Calculated properties

Ga5InP6 [R3]
functional: SCAN
volume: 21.3 Å³ per atom

ordered Hf0.75Ti0.25O2 [C2/m]
functional: MGGAC
calculated band gap: 3.18 eV

Cu2PdSr [R-3m], lattice fixed to that of SrAgCu2
functional: r2SCAN+SOC
remark: doubtful
density of states within about 0.2 eV of the Fermi level: 0.373 states/eV per atom

CsGaS2 [C2]
functional: PET-OMAD-S (machine-learned potential)
formation energy: -1.07 eV per atom

Sc2InS [R-3m]
functional: PET-OMat-S (machine-learned potential)
bulk modulus: 72 GPa

rocksalt magnesium selenide [Fm-3m]
functional: PET-OMAD-S+D3(BJ) (machine-learned potential)
volume: 19.4 Å³ per atom

Ga3InTe2S2 [P3m1], strained +2.25% in shear between [1-100] and [11-20]
functional: HSE12s
calculated band gap: 0.54 eV

VPbO2 [R-3m], +1% uniaxial strain along [1-100]
functional: PBEsol
remark: without LO-TO splitting
highest zone-center phonon: 485 cm⁻¹

ordered Sn0.125Si0.875 [Pmm2]
functional: PET-OMAD-S (machine-learned potential)
volume: 21.5 Å³ per atom

B19 IrMo [Pmma]
functional: LDA
density of states within about 0.2 eV of the Fermi level: 0.666 states/eV per atom
mean Fermi velocity: 5.530 10⁵ m/s

Ni3Nb [Pm-3m]
functional: MS2
volume: 12.1 Å³ per atom
experimental value: Ni3Nb (Pmmn): volume = 12.32 Å³/atom (diffraction)

Cd3In3P3Se2S [Cm]
functional: HSE06
highest zone-centre vibration of the computed cell: 344.3 cm⁻¹
energy of mixing from CdInPS and CdInPSe in the R3m structure: 0.083 meV/atom

CoMnZrGe [F-43m]
functional: PBEsol
bulk modulus: 199 GPa

Si3GeN4O2 [P1]
functional: r2SCAN
mean electronic relative permittivity: 3.517
long-wavelength refractive index (mean over directions): 1.875

InAlPSb [R3m]
functional: MACE-MPA-0 (machine-learned potential)
volume: 27.8 Å³ per atom

Al3Ru2 [I4/mmm]
functional: r2SCAN+SOC
density of states within about 0.2 eV of the Fermi level: 0.242 states/eV per atom

Ca2Sr2As2S [I4/mmm]
functional: LDA
remark: without LO-TO splitting
highest zone-center phonon: 471 cm⁻¹

CuPd2Hf [I4/mmm]
functional: PBEsol
elastic Debye temperature: 325.2 K

FeNaO3 [R-3c]
functional: PBEsol+SOC
remark: not the ground state
largest spin moment on one atom: 2.063 μB
largest orbital moment on one atom, in size: 0.003 μB

NiZn5O6 [C2/m]
functional: HISS
hole mass (harmonic mean over directions): 0.900 m_e
largest spin moment on one atom: 1.760 μB

Ti3SSe5 [P3m1]
functional: r2SCAN+D3(BJ)
density of states within about 0.2 eV of the Fermi level: 0.231 states/eV per atom

Ti2Co [I4/mcm]
functional: PET-OMat-S (machine-learned potential)
remark: without LO-TO splitting
highest zone-center phonon: 278 cm⁻¹

Ti2AlSiGe [Imm2]
functional: PET-OMat-S (machine-learned potential)
remark: without LO-TO splitting
highest zone-center phonon: 432 cm⁻¹

cubic double perovskite strontium aluminum niobate, -1% isotropic strain within the (110) plane
functional: r2SCAN
density: 5.579 g/cm³
mean distance to the nearest neighbour: 2.071 Å
shortest distance from Nb to its first shell of neighbours: 1.969 Å
longest distance from Nb to its first shell of neighbours: 1.978 Å
strain normal to the (110) plane: 0.609 %

CH4 [I-43m], at 2 GPa
functional: r2SCAN+D3(BJ)
remark: without LO-TO splitting
highest zone-center phonon: 3181 cm⁻¹

L12 PtFe3 [Pm-3m], +2.4% isotropic strain within the (110) plane
functional: MEAM (force field)
energy relative to the unstrained cell: 13.64 meV/atom
mean in-plane stress, positive in tension: 7.086 GPa

Cs3LaLu2S6 [Cm]
functional: PET-OMat-S (machine-learned potential)
bulk modulus: 39 GPa

In3Ru6TaZr2 [Cmmm]
functional: r2SCAN
density of states within about 0.4 eV of the Fermi level: 0.471 states/eV per atom
highest zone-centre vibration of the computed cell: 237.1 cm⁻¹
energy of mixing from TaRu2In and ZrRu2In in the P4/mmm structure: -13.77 meV/atom

MnBaCs2Br6 [P-3m1]
functional: r2SCAN
volume: 41.8 Å³ per atom

Ac2Cs2Se3S [Pm]
functional: r2SCAN
mean distance from S to its 3 nearest neighbours: 3.032 Å
mean distance from Se to its 3 nearest neighbours: 3.141 Å

CoV3Hf2 [R-3m], ε_[11-20] = +1%, uniaxial
functional: optPBE-vdW
density of states within about 0.2 eV of the Fermi level: 0.857 states/eV per atom
energy relative to the unstrained cell: 0.639 meV/atom
uniaxial stress, positive in tension: 1.404 GPa

Ga3AlPAs3 [Pmm2], +1% biaxial strain in the (001) plane
functional: r2SCAN+D4
lowest optical phonon at the zone centre (negative if imaginary): 78.14 cm⁻¹
mean electronic relative permittivity: 10.10
long-wavelength refractive index (mean over directions): 3.178